r2SCAN meta-GGA predicts that V2O5 (space group Pnma) has a V/N of 12.9 Å³/atom. In experiments on V2O5 (Pmmn), the volume is 12.80 Å³/atom (292 K, diffraction). r2SCAN meta-GGA predicts that Fe4AlSb2 (space group I4/mcm, #140) has a V/N of 15.7 Å³/atom.